Calculated properties

formula	symmetry	functional	result	observed
K2AgIn3Se6	#15	PBE0	mean atomic volume 31.0 Å³ per atom	volume = 29.69 Å³/atom (293 K, diffraction)
KEuPSe4	#11	DFT-HSE06	a-axis length 6.972 Å; b lattice parameter 7.073 Å; cell length c 9.213 Å; ∠(a, c) 107.03 deg	a = 6.847, b = 6.952, c = 9.044 Å (crystal structure refinement, on the paper's own axes)
dioptase (CuSiO3·H2O)	-	DFT (LDA)	B0 100 GPa	-
RuIn3	#136	PBE0	formation energy -0.34 eV per atom	-